Task: estimate the MACE-MPA-0 (machine-learned potential) result for the lead cadmium selenide Pb4CdSe5 in I4/mmm.
Answer: modulus of rigidity (Hill average) 20.71 GPa, Young's modulus (Voigt–Reuss–Hill average) 52.99 GPa, elastic constant C11 65.22 GPa, elastic constant C12 35.35 GPa, elastic constant C13 16.78 GPa and elastic constant C33 91.85 GPa

Task: estimate the r2SCAN+D3(BJ) result for xenon in P63/mmc (pressure: 1.5 GPa).
Answer: modulus of rigidity (Hill average) 5.52 GPa, Young's modulus (Voigt–Reuss–Hill average) 14.30 GPa, elastic constant C11 19.64 GPa, elastic constant C12 9.06 GPa and elastic constant C13 6.21 GPa

Task: estimate the MACE-MPA-0 (machine-learned potential) result for the cesium chromium oxide CsCrO2 in Fd-3m.
Answer: modulus of rigidity (Hill average) 9.98 GPa, Young's modulus (Voigt–Reuss–Hill average) 28.56 GPa, elastic constant C11 72.20 GPa, elastic constant C12 66.86 GPa, elastic constant C44 22.08 GPa and VRH Poisson's ratio 0.431

Task: estimate the MACE-MPA-0 (machine-learned potential) result for intermetallic Mn2FePtCo2 in P4mm.
Answer: modulus of rigidity (Hill average) 68.78 GPa, Young's modulus (Voigt–Reuss–Hill average) 183.2 GPa, elastic constant C11 233.3 GPa, elastic constant C12 134.8 GPa, elastic constant C13 172.1 GPa and elastic constant C33 216.1 GPa

Q: What does MACE-MPA-0 (machine-learned potential) give for the zirconium boride Zr5B4 in R-3m?
A: The modulus of rigidity (Hill average) is 53.23 GPa, the Young's modulus (Voigt–Reuss–Hill average) is 139.1 GPa, the elastic constant C11 is 194.5 GPa, the elastic constant C12 is 89.07 GPa, the elastic constant C13 is 83.63 GPa and the elastic constant C33 is 178.6 GPa.

Q: What does PET-OMAD-S (machine-learned potential) give for ZnMg5SSe5 in R3?
A: The modulus of rigidity (Hill average) is 15.06 GPa, the Young's modulus (Voigt–Reuss–Hill average) is 41.08 GPa, the elastic constant C11 is 72.23 GPa, the elastic constant C12 is 43.95 GPa, the elastic constant C13 is 36.89 GPa and the elastic constant C33 is 72.95 GPa.

Q: What does PET-OMat-S (machine-learned potential) give for Fe3MnNi12 in P4/mmm?
A: The modulus of rigidity (Hill average) is 94.22 GPa, the Young's modulus (Voigt–Reuss–Hill average) is 237.8 GPa, the elastic constant C11 is 241.1 GPa, the elastic constant C12 is 128.2 GPa, the elastic constant C13 is 129.5 GPa and the elastic constant C33 is 241.1 GPa.

Task: estimate the Stillinger-Weber (force field) result for Zn4Hg2SeTe5 in P3m1.
Answer: modulus of rigidity (Hill average) 18.31 GPa, Young's modulus (Voigt–Reuss–Hill average) 48.95 GPa, elastic constant C11 72.25 GPa, elastic constant C12 36.77 GPa, elastic constant C13 37.10 GPa and elastic constant C33 85.39 GPa

Task: estimate the SevenNet-0 (machine-learned potential) result for the yttrium nickel boride YNi3B2 in P6/mmm.
Answer: modulus of rigidity (Hill average) 83.95 GPa, Young's modulus (Voigt–Reuss–Hill average) 218.1 GPa, elastic constant C11 286.1 GPa, elastic constant C12 117.9 GPa, elastic constant C13 140.8 GPa and elastic constant C33 255.8 GPa

Q: What does PET-OMat-S (machine-learned potential) give for InGeTe3 in P21/m?
A: The modulus of rigidity (Hill average) is 5.44 GPa, the Young's modulus (Voigt–Reuss–Hill average) is 15.09 GPa, the VRH Poisson's ratio is 0.388, the aggregate compressional wave velocity V_P is 2.250 km s⁻¹, the speed of sound (shear waves, polycrystal) is 0.964 km s⁻¹ and the Debye temperature derived from elastic moduli is 101.8 K.
Experimentally, InGeTe3 (R-3) has a longitudinal speed of sound of 2.573 km/s (polycrystal) and a transverse speed of sound of 1.709 km/s (polycrystal).

Q: What does PET-OMat-S (machine-learned potential) give for intermetallic Mn7Al2 in P-3m1?
A: The modulus of rigidity (Hill average) is 89.52 GPa, the Young's modulus (Voigt–Reuss–Hill average) is 216.2 GPa, the elastic constant C11 is 273.3 GPa, the elastic constant C12 is 65.43 GPa, the elastic constant C13 is 38.07 GPa and the elastic constant C33 is 280.3 GPa.

Task: estimate the PET-OMat-S (machine-learned potential) result for Re2Ba6N6O in R-3.
Answer: modulus of rigidity (Hill average) 25.37 GPa, Young's modulus (Voigt–Reuss–Hill average) 64.27 GPa, elastic constant C11 101.4 GPa, elastic constant C12 33.43 GPa, elastic constant C13 22.59 GPa and elastic constant C33 65.54 GPa

Q: What does PET-OMat-S (machine-learned potential) give for intermetallic Ti7Ni6 in R-3m?
A: The modulus of rigidity (Hill average) is 67.98 GPa, the Young's modulus (Voigt–Reuss–Hill average) is 176.5 GPa, the elastic constant C11 is 263.9 GPa, the elastic constant C12 is 93.44 GPa, the elastic constant C13 is 88.91 GPa and the elastic constant C33 is 242.4 GPa.

Task: estimate the PET-OMAD-S (machine-learned potential) result for Y2La4Ge3Se3 in P-1.
Answer: modulus of rigidity (Hill average) 23.20 GPa, Young's modulus (Voigt–Reuss–Hill average) 61.60 GPa, energy relative to the ordered C2/m structure -0.273 meV/atom, VRH Poisson's ratio 0.327, aggregate compressional wave velocity V_P 3.885 km s⁻¹ and speed of sound (shear waves, polycrystal) 1.968 km s⁻¹

Q: What does PET-MAD-S 1.6 (machine-learned potential) give for CdAu2GeSe3Te in Cm?
A: The modulus of rigidity (Hill average) is 12.35 GPa, the Young's modulus (Voigt–Reuss–Hill average) is 32.79 GPa, the VRH Poisson's ratio is 0.327, the aggregate compressional wave velocity V_P is 2.561 km s⁻¹, the speed of sound (shear waves, polycrystal) is 1.298 km s⁻¹ and the Debye temperature derived from elastic moduli is 144.9 K.

Q: What does MACE-MPA-0 (machine-learned potential) give for intermetallic Ti2WCr2Mo in C2/m?
A: The modulus of rigidity (Hill average) is 64.81 GPa, the Young's modulus (Voigt–Reuss–Hill average) is 176.0 GPa, the VRH Poisson's ratio is 0.358, the aggregate compressional wave velocity V_P is 5.812 km s⁻¹, the speed of sound (shear waves, polycrystal) is 2.733 km s⁻¹ and the Debye temperature derived from elastic moduli is 368.9 K.

Q: What does MACE-MPA-0 (machine-learned potential) give for Ta3PdNi2 in P4/mmm?
A: The modulus of rigidity (Hill average) is 58.24 GPa, the Young's modulus (Voigt–Reuss–Hill average) is 159.2 GPa, the elastic constant C11 is 266.3 GPa, the elastic constant C12 is 160.5 GPa, the elastic constant C13 is 160.9 GPa and the elastic constant C33 is 291.8 GPa.

Q: What does MACE-MPA-0 (machine-learned potential) give for intermetallic Rh4NiCu5 in P3m1?
A: The modulus of rigidity (Hill average) is 69.48 GPa, the Young's modulus (Voigt–Reuss–Hill average) is 184.2 GPa, the elastic constant C11 is 292.3 GPa, the elastic constant C12 is 148.4 GPa, the elastic constant C13 is 105.0 GPa and the elastic constant C33 is 286.2 GPa.

Q: What does PET-OMat-S (machine-learned potential) give for ZrAuSb in Pnma?
A: The modulus of rigidity (Hill average) is 26.33 GPa, the Young's modulus (Voigt–Reuss–Hill average) is 72.16 GPa, the VRH Poisson's ratio is 0.370, the aggregate compressional wave velocity V_P is 3.517 km s⁻¹, the speed of sound (shear waves, polycrystal) is 1.597 km s⁻¹ and the Debye temperature derived from elastic moduli is 191.3 K.

Q: What does r²SCAN give for tetragonal calcium wolframate?
A: The modulus of rigidity (Hill average) is 37.99 GPa, the Young's modulus (Voigt–Reuss–Hill average) is 99.20 GPa, the elastic constant C11 is 152.5 GPa, the elastic constant C12 is 68.31 GPa and the elastic constant C13 is 48.06 GPa.
Experimentally, it has a shear modulus of 37.41 GPa (tetragonal, 293 K, Hill average of single-crystal elastic constants), a Young's modulus of 96 GPa, a C11 of 143.9 GPa (300 K, ultrasound velocities), a C12 of 55.4 GPa (single crystal, 293 K) and a C13 of 50.4 GPa (single crystal, 293 K).

Task: estimate the MACE-MPA-0 (machine-learned potential) result for intermetallic CaAuLi3 in I4mm.
Answer: modulus of rigidity (Hill average) 9.90 GPa, Young's modulus (Voigt–Reuss–Hill average) 25.67 GPa, elastic constant C11 35.21 GPa, elastic constant C12 25.42 GPa, elastic constant C13 14.24 GPa and elastic constant C33 22.55 GPa

Task: estimate the PET-OMAD-S (machine-learned potential) result for SrSnS2 in R-3m.
Answer: modulus of rigidity (Hill average) 29.88 GPa, Young's modulus (Voigt–Reuss–Hill average) 75.84 GPa, ΔE relative to Amm2 40.51 meV/atom, VRH Poisson's ratio 0.269, aggregate compressional wave velocity V_P 4.638 km s⁻¹ and speed of sound (shear waves, polycrystal) 2.607 km s⁻¹

Task: estimate the SevenNet-l3i5 (machine-learned potential) result for intermetallic FeCo4Ni8 in C2/m.
Answer: modulus of rigidity (Hill average) 97.89 GPa, Young's modulus (Voigt–Reuss–Hill average) 255.6 GPa, VRH Poisson's ratio 0.305, aggregate compressional wave velocity V_P 6.229 km s⁻¹, speed of sound (shear waves, polycrystal) 3.297 km s⁻¹ and Debye temperature derived from elastic moduli 496.4 K

Task: estimate the PBEsol result for GaAl4N2As3 in I-4m2.
Answer: modulus of rigidity (Hill average) 46.33 GPa, Young's modulus (Voigt–Reuss–Hill average) 120.5 GPa, elastic constant C11 165.2 GPa, elastic constant C12 78.20 GPa, elastic constant C13 81.24 GPa and elastic constant C33 113.2 GPa